Computed values

We ran PW91 on Cd2Hg2SeTe3 (Pmm2, #25) and found that its theoretical band gap E_g is 0.00 eV. When TiSnS4 (titanium tin sulfide) (Imma, #74) (+2% strain along [100], no Poisson relaxation) is calculated with PBE (remark: doubtful: the gap is so narrow that the bands may be crossed or inverted), the theoretical band gap E_g is 0.06 eV. We ran PBEsol on intermetallic ZrMg2 (Fd-3m, #227) and found that its DOS within ~0.2 eV of E_F is 1.709 states/eV per atom. When Al4Ga3BN8 (Pm, #6) is calculated with PET-OMat-S (machine-learned potential), the formation enthalpy is -0.95 eV per atom. We ran PBE on SnSi4 (tin silicide) (Imma, #74) and found that its length of lattice vector a is 4.019 Å, its unit cell dimension b is 4.021 Å, its c lattice constant is 28.64 Å, its D_calc is 3.316 g cm⁻³ and its average distance from each atom to its closest neighbor is 2.433 Å. We ran PBE on CdHgTe2 (cadmium mercury telluride) (P4/mmm, #123) (under uniaxial strain of +0.75% in the [001] direction) and found that its theoretical band gap E_g is 0.00 eV. We ran PBEsol+D3 on CdMg3O4 (cadmium magnesium oxide) (P3m1, #156) (strained +1.8% in shear between [0001] and [11-20]) and found that its harmonic mean of the directional hole effective masses is 1.124 mₑ. When intermetallic Fe4MnNi2 (R-3m, #166) is calculated with PET-OMat-S (machine-learned potential) (remark: without LO-TO splitting), the top zone-centre optical mode is 257 cm⁻¹. We ran rev-vdW-DF2 on PbGeS2 (Pmc21, #26) and found that its m_e* is 0.33 mₑ. We ran rev-vdW-DF2 on tetragonal tungsten disilicide (I4/mmm, #139) (under uniaxial strain of -2% in the [100] direction) (remark: without LO-TO splitting) and found that its top zone-centre optical mode is 439 cm⁻¹. In experiments on WSi2 (I4/mmm), the highest zone-centre phonon is 450 cm⁻¹ (film, Raman scattering). We ran PBE on AuB3P3 (Pm, #6) and found that its DOS within ~0.2 eV of E_F is 0.163 states/eV per atom. We ran PBE on Al2AsSb (P3m1, #156) (remark: doubtful: the gap is so narrow that the bands may be inverted) and found that its m_e* is 0.09 mₑ. We ran r2SCAN on B1 gallium antimonide (remark: doubtful: it includes the strain energy of another functional's geometry) and found that its ΔE relative to P4/nmm is -200.6 meV/atom. When In5N3As2 (I-4m2) is calculated with PBE, the formation enthalpy is 0.14 eV per atom. When Heusler LiAg2In (Fm-3m, #225) is calculated with PBEsol, the cell volume per atom is 17.2 Å³ per atom. As measured, it has a volume of 17.72 Å³/atom (diffraction). We ran RPBE on TaVCN (P31m, #157) (under uniaxial strain of +1.5% in the [11-20] direction) and found that its DOS within ~0.4 eV of E_F is 0.627 states/eV per atom. We ran PET-OMat-S (machine-learned potential) on HgZnSSe (R3m, #160) (-1.5% isotropic strain within the (0001) plane) and found that its cell volume per atom is 24.7 Å³ per atom. When PbSnO2 (lead tin oxide) (P4/nmm, #129) is calculated with LDA (remark: doubtful: it includes the strain energy of another functional's geometry), the formation enthalpy is -1.37 eV per atom. When Si3C2 (R3m) is calculated with GFN1-xTB (tight binding), the DOS within ~0.2 eV of E_F is 0.128 states/eV per atom. When Ag2Ga2SeS3 (P1, #1) (+1.2% isotropic strain within the (001) plane) is calculated with SevenNet-l3i5 (machine-learned potential) (remark: doubtful), the E(ε) − E(0) is 1.498 meV/atom and the average of the two in-plane principal stresses (tension taken as positive) is 0.854 GPa. When intermetallic Ce3Ga (Pm-3m, #221) is calculated with PBEsol (remark: doubtful), the DOS within ~0.2 eV of E_F is 3.130 states/eV per atom and the maximum site-projected spin moment is 0.256 Bohr magnetons. We ran PBEsol on MnCoFe6 (Pmm2) and found that its length of lattice vector a is 3.863 Å, its unit cell dimension b is 4.883 Å, its c lattice constant is 4.233 Å, its D_calc is 9.336 g cm⁻³, its average distance from each atom to its closest neighbor is 2.388 Å and its shortest Mn–neighbor distance in the first coordination shell is 2.395 Å. We ran PBE on WCrGe2Si2 (Amm2) (-1% biaxial strain in the (100) plane) and found that its longest W–X distance (X = first-shell neighbor) is 2.701 Å and its perpendicular strain ε_⊥ along the (100) normal is 0.372 %. We ran MACE-MPA-0 (machine-learned potential) on HfZrCrN3 (I4mm) and found that its single-crystal elastic constant C44 is 72.15 GPa, its Poisson's ratio (Voigt–Reuss–Hill average) is 0.316, its isotropic aggregate V_P is 6.441 km s⁻¹, its transverse elastic wave velocity in the polycrystal is 3.342 km s⁻¹ and its Debye characteristic temperature from elastic data is 499.1 K. We ran PBE on Sr2PtO2S2 (Imm2) and found that its length of lattice vector a is 4.126 Å, its unit cell dimension b is 4.607 Å, its c lattice constant is 14.16 Å, its D_calc is 5.758 g cm⁻³, its average distance from each atom to its closest neighbor is 2.283 Å and its shortest O–neighbor distance in the first coordination shell is 2.039 Å. When Mn3Ni3SbP2 (P-6) (+1.2% biaxial strain in the (0001) plane) is calculated with PBE, the length of lattice vector a is 6.197 Å, the c lattice constant is 3.473 Å, the D_calc is 7.541 g cm⁻³, the average distance from each atom to its closest neighbor is 2.360 Å, the shortest Sb–neighbor distance in the first coordination shell is 2.448 Å and the longest Sb–X distance (X = first-shell neighbor) is 2.755 Å. We ran PET-OMAD-S (machine-learned potential) on Mo6BC3 (Amm2) and found that its cell volume per atom is 10.9 Å³ per atom. We ran PBEsol on AuInO2 (gold indium oxide) (R-3m, #166) (using the AgInO2 cell parameters) and found that its single-crystal elastic constant C13 is 107.5 GPa, its single-crystal elastic constant C33 is 334.6 GPa, its single-crystal elastic constant C44 is 19.56 GPa, its Poisson's ratio (Voigt–Reuss–Hill average) is 0.374, its isotropic aggregate V_P is 4.319 km s⁻¹ and its transverse elastic wave velocity in the polycrystal is 1.937 km s⁻¹. We ran PBE on t-zirconium oxide (under uniaxial strain of -1.5% in the [110] direction) and found that its E(ε) − E(0) is 3.284 meV/atom and its applied uniaxial stress (σ > 0 for tension) is -5.968 GPa. When zinc tungstate (ZnWO4) (P2/c, #13) is calculated with PET-OMAD-S+D3(BJ) (machine-learned potential), the cell volume per atom is 10.8 Å³ per atom. In the lab, it shows a volume of 11.07 Å³/atom (293 K, diffraction). We ran LDA on B2NP (P-6m2, #187) (external pressure of 3 GPa) and found that its m_e* is 0.07 mₑ. When BaHfFe2Si2 (barium hafnium iron silicide) (P4mm, #99) is calculated with LDA, the DOS within ~0.2 eV of E_F is 0.707 states/eV per atom.